Simulation summary

At the PBEsol level, Li3YAs2 [P-3m1] shows a volume per atom of 17.0 Å^3/atom.
In experiments on Mo0.6W0.4S2 (alloy, P63/mmc), the optical gap is 1.83 eV (film, 5.2 nm, A exciton peak in optical transmission). According to HISS+SOC, a 2D sheet of W2Mo3S10 [Cm, no. 8] (1 layer thick) has a calculated minimum direct band gap of 2.106 eV.
According to HSE06, Mg11MnB4N12 [Amm2, no. 38] (two solute atoms far from each other) (remark: doubtful: the cell, or its vacuum, may be too small for this result) has an energy change ΔE on forming the pair from isolated defects of 0.043 eV.
According to BEEF-vdW, a neutral Ni vacancy in RhNi [I41/amd] (36-atom cell, Rh-rich) (remark: doubtful: it includes the strain energy of another functional's geometry) has an energy of formation of 1.21 eV.
At the SevenNet-0 (machine-learned potential) level, a neutral As vacancy (next to 3 Al and 1 Ga) in Ga3Al2P2As3 [Cm] (30-atom cell, from the pure elements) shows an energy of formation of 3.17 eV.
At the LDA level, Y at the Ti position in Ti2AlC MAX phase (1 of 16 replaced) shows a density of electronic states g(E) within roughly 0.4 eV on either side of the Fermi level of 0.482 states/eV per atom.
According to PBEsol, a neutral Ag-on-Pd antisite defect (site 5 of 5) in Pd12Ag3Cu [P4/mmm, no. 123] (32-atom supercell, referenced to the pure elements) has an energy of formation of -0.05 eV.
According to r2SCAN+D3(BJ), Al substituting for In (site 1 of 4) in In4Te2SeS [R3m] (1 in 16) has an a of 4.129 Å, a unit-cell parameter c of 51.07 Å, a ⟨dNN⟩ (dopant site, 4-fold coordination) of 2.652 Å and a volume change per atom of -0.897 %.
According to PBEsol+D3, a 2D sheet of SiSbSe3 [R-3, no. 148] (2-layer slab) has a VBM depth below vacuum of 5.23 eV.
According to PBEsol, Hf at the Ca position in CaLaN4 [C2, no. 5] (1 of 4 replaced) has a density of electronic states g(E) within roughly 0.4 eV on either side of the Fermi level of 0.478 states/eV per atom.
At the r²SCAN level, Hf3TiIn2Al2 [I4mm] shows a vt (polycrystal) of 2.557 km s⁻¹ and an elastic-constant Debye temperature TD of 315.5 K.
According to LDA, P at the N position in Zr2InN [P2_1/m, no. 11] (1 of 8 replaced) has a density of electronic states g(E) within roughly 0.4 eV on either side of the Fermi level of 0.537 states/eV per atom.
At the HSE06 level, Cu2SiSe3(100) surface [Cmc2_1, no. 36] (film thickness 11.5 Å) shows an electron affinity χ of 3.41 eV.
According to r²SCAN, a thin (001)-oriented layer of LaZn2In (thickness: approx. 8 Å, indexing: ordered cell, substitution: Sn for outermost In) has a density of electronic states g(E) within roughly 0.2 eV on either side of the Fermi level of 0.264 states/eV per atom.
At the HSE06 level, YInSe3(010) surface [P2_1/m, no. 11] (film thickness 8.3 Å) shows an electron affinity χ of 3.95 eV.
At the HSE12 level, a neutral Nb-on-Ta antisite defect in TiTa2NbC4 [P4/mmm, no. 123] (cell size N_atoms = 32) shows a density of electronic states g(E) within roughly 0.4 eV on either side of the Fermi level of 0.246 states/eV per atom.